Lu2Si2O7 in No. 12 by SevenNet-l3i5 (machine-learned potential) → atomic volume 12.7 Å³/atom [lab value: volume = 12.51 Å³/atom (293 K, diffraction)]